r2SCAN meta-GGA run on CdI3 (C2) finished: V/N = 46 Å³/atom
r2SCAN meta-GGA run on BaZnTiSe4 (P4/nbm) finished: V/N = 30 Å³/atom
r2SCAN meta-GGA run on Hg3ZnS2Te2 (Pmm2), (001)-plane biaxial strain: +1.2% finished: V/N = 29 Å³/atom
DFT (PBEsol) run on Ba3In2As3P (C2) finished: V/N = 31 Å³/atom
HISS run on RbInSe (Cmcm) finished: V/N = 33 Å³/atom
TM run on MgPd2Ga (P4/mmm) (remark: doubtful: it relaxed to a cell whose proportions differ from the given one's by over 8%) finished: V/N = 15 Å³/atom
DFT (PBEsol) run on Mg2ZnN2 (I4/mmm), (100)-plane biaxial strain: -1.2% finished: V/N = 12 Å³/atom
r²SCAN+rVV10 run on AlBN2 (Pm) finished: V/N = 9 Å³/atom
DFT (PBEsol) run on TaMo5 (P-1) finished: V/N = 16 Å³/atom
DFT (PBEsol) run on Sc2SiGe (Pm) finished: V/N = 18 Å³/atom
HSE06 hybrid DFT run on CsH2N (Cm), (100)-plane biaxial strain: +1% finished: V/N = 20 Å³/atom
PET-MAD-S 1.6 (machine-learned potential) run on cristobalite-type BAsO4, (110)-plane biaxial strain: +2.4% finished: V/N = 12 Å³/atom [measured: unstrained BAsO4 (I-4): volume = 11.26 Å³/atom (diffraction)]
PET-OMat-S (machine-learned potential) run on Mo2RuNi (P4/mmm) finished: V/N = 14 Å³/atom
DFT (PBEsol) run on ScHf4Ti (Amm2) finished: V/N = 21 Å³/atom
DFT (PBEsol) run on CaZnSn (P63mc), pressure: 1 GPa finished: V/N = 22 Å³/atom [measured: CaZnSn (P63mc) at ambient pressure: volume = 23.86 Å³/atom (diffraction)]
rVV10 run on Cu2VS4 (P-42m), +2.4% biaxial strain in the (001) plane finished: V/N = 22 Å³/atom